DFT results

GFN1-xTB (tight binding) run on ordered CuI0.25Cl0.75 [P-43m, cubic] finished: CBM effective mass = 0.34 m_0
GGA-PBE run on Co2Fe, (0001)-oriented film, approx. thickness: 12 Å, orientation: {111} (parent cubic basis) finished: total magnetic moment per atom = 1.98 μB/atom
PET-OMat-S (machine-learned potential) run on ordered Ga0.5Al0.5N [Pmn2_1, orthorhombic] finished: average volume per atom = 11.2 Å^3/atom
revPBE run on zinc-blende GaP [F-43m, cubic], (110)-oriented surface, 9.6 Å thick finished: IP = 5.22 eV [lab value: ionisation energy 6.01 eV ((110) face)]
GGA-PBEsol run on ordered InSe0.75S0.25 [Pm, monoclinic] (remark: doubtful) finished: static k value = 22.8
HSE06 hybrid DFT run on AsY, (001)-oriented film, about 12 Å thick, with lutetium in place of the outermost yttrium finished: calculated band-gap energy = 0.00 eV
PBE+D3(BJ) run on HfS2Se2Sn [C2/m, monoclinic], two-dimensional structure, 2-layer slab finished: average nearest-neighbor distance = 2.607 Å, vertical distance between the top and bottom atoms = 9.364 Å, mean interlayer d-spacing = 6.060 Å
r2SCAN+rVV10 run on O8Si3Ti [Cmmm, orthorhombic] finished: calculated widest band gap in the vicinity of the Fermi level = 2.255 eV, calculated gap between the highest occupied and lowest unoccupied levels = 2.255 eV